First-principles data

Task: estimate the MACE-MPA-0 (machine-learned potential) result for INa3O in Pm-3m.
Answer: enthalpy of formation -1.37 eV per atom

Task: estimate the PBE result for Co2CuNb in P4/mmm.
Answer: enthalpy of formation -0.01 eV per atom

Q: What does PBEsol give for Ag3Li2Mg in P-3m1?
A: The enthalpy of formation is -0.21 eV per atom.

In the lab, KO4Tc (I41/a) shows a formation enthalpy of -1.766 eV/atom (assessed cycle from measured solution and combustion enthalpies).
Task: estimate the PBEsol result for scheelite-type KO4Tc.
Answer: enthalpy of formation -1.81 eV per atom

Task: estimate the PET-OMAD-S (machine-learned potential) result for KLiTe in P4/nmm.
Answer: enthalpy of formation -1.08 eV per atom

Q: What does r²SCAN give for TaVW2 in P4/mmm?
A: The enthalpy of formation is -0.03 eV per atom.

Task: estimate the PBEsol result for HfPdRuSi2 in I-4m2.
Answer: enthalpy of formation -0.75 eV per atom

Task: estimate the PBEsol result for Mo2Ta in I4/mmm.
Answer: enthalpy of formation -0.17 eV per atom

Task: estimate the PBEsol result for GaRe3 in Pm-3n.
Answer: enthalpy of formation 0.26 eV per atom

Task: estimate the MACE-MPA-0 (machine-learned potential) result for CTiW in P3m1.
Answer: enthalpy of formation -0.49 eV per atom

Q: What does PBEsol give for C2HfTa in P4/mmm?
A: The enthalpy of formation is -0.86 eV per atom.

Q: What does LDA give for SeSiTi in P4/nmm?
A: The enthalpy of formation is -0.98 eV per atom.